DFT results

Crystal; Symmetry; Case; Theory; Result; experimental value
tetragonal CaTiPt2Sn; I-4m2, tetragonal; with the lattice vectors of CaTiPt2Al; DFT (LDA); D(E) averaged from about 0.2 eV below to about 0.2 eV above EF 0.654 states/eV per atom; -
Ga8PAs6Sb; R3m; on the lattice of Al8PAs6Sb; DFT (LDA); calculated bandgap 0.0 eV; -
orthorhombic H5NBr2; Imm2, orthorhombic; at a pressure of 4 GPa; HSE06+D3; "unit-cell parameter a 5.516 Å; b 5.598 Å; cell length c 6.883 Å; ρ_calc 2.795 g/cm³; mean nearest-neighbor separation 1.266 Å; shortest Br nearest-neighbour distance 1.481 Å"; -
rhombohedral Mg2YNbO6; R3, rhombohedral; -; DFT (PBEsol); calculated bandgap 3.8 eV; -
NbVMo2; Fm-3m; -; r2SCAN+rVV10; volume per atom 16 Å3/atom; -
tetragonal RbKCd2As2; P4mm, tetragonal; -; PET-OMAD-S (machine-learned potential); "lowest q = 0 optical phonon frequency ν_opt (minus sign if imaginary) 65.60 cm-1; average lattice thermal conductivity at room temperature 1.531 W/(m·K); in-plane (⊥ c) lattice thermal conductivity at room temperature 1.942 W/(m·K); c-axis lattice thermal conductivity at room temperature 0.708 W/(m·K); lattice thermal conductivity (κxx + κyy + κzz)/3 at room temperature with one isotope per element 1.536 W/(m·K)"; -
tetragonal SeO2; P42/mbc, tetragonal; -; r2SCAN+D3(BJ); volume per atom 15 Å3/atom; volume = 14.58 Å³/atom (139 K, diffraction)
CaF2-type CrO2; -; -; DFT (r2SCAN); "ρ_calc 5.468 g/cm³; mean nearest-neighbor separation 2.023 Å; unit-cell parameter a 4.673 Å; average nearest-neighbor distance at the 8-coordinate Cr site 2.023 Å"; CrO2 (P42/mnm): density = 4.8 g/cm³ (powder)